Simulation summary

formula, space group, case, theory, remark, calculated minimum vertical band gap [eV], measured
LiMg6GaO8, P4/mmm, -, HSE06, -, 4.853, -
brookite titanium(IV) oxide, Pbca, "+2.4% biaxial strain in (001), no Poisson relaxation", PBEsol, -, 2.303, "unstrained TiO2 (brookite, Pbca): band gap = 3.13 eV"
w-BN, P63mc, "+1.6% biaxial strain in the (10-10) plane, other dimensions held", GW (G0W0 from PBE), -, 10.10, "BN (hexagonal (layered), P63/mmc): smallest direct gap = 6.42 eV (film, 300 K, photocurrent excitation spectroscopy)"
tin dibromide, P-3m1, -, LDA, -, 1.793, "SnBr2 (Pnma): band gap = 3.5 eV (single crystal, 300 K, optical absorption)"
Cs2CuF6Sb, P4/mmm, -, PBE+D3(BJ), doubtful: the gap is so narrow that the bands may be crossed or inverted, 0.021, -
Cd6SeTe5, Cm, -, HSEsol, -, 1.335, -
Ga8SSe7, Cm, +2.25% shear deformation between [100] and [010], PBE+D3, -, 0.824, -
beta-copper monobromide, -, -, GLLB-SC, -, 2.145, "CuBr (zinc blende, F-43m): band gap = 3.05 eV (298 K)"
TaMo2ReS8, Pmm2, -, HSE06, -, 2.015, -
S2Se4Zr3, C2/m, constrained to the Sn3S2Se4 lattice, HSE06, -, 1.721, -
Ba2O6TiZr, P4/mmm, at 16 gigapascals, PBEsol, -, 2.059, -
Ba2HfO6Pb, P4/mmm, -, HSE06, -, 2.033, -
SSeTeZn3, P3m1, "+1.5% biaxial strain in (0001), no Poisson relaxation", HSE06@PBE, -, 1.076, -
CsF6Rb2Sc, I4/m, -, LDA, -, 5.991, -
GaN4Y3, R-3m, -, B3LYP, -, 2.853, -
Ga4PAs2Sb, Pm, -, mBJ, -, 0.546, -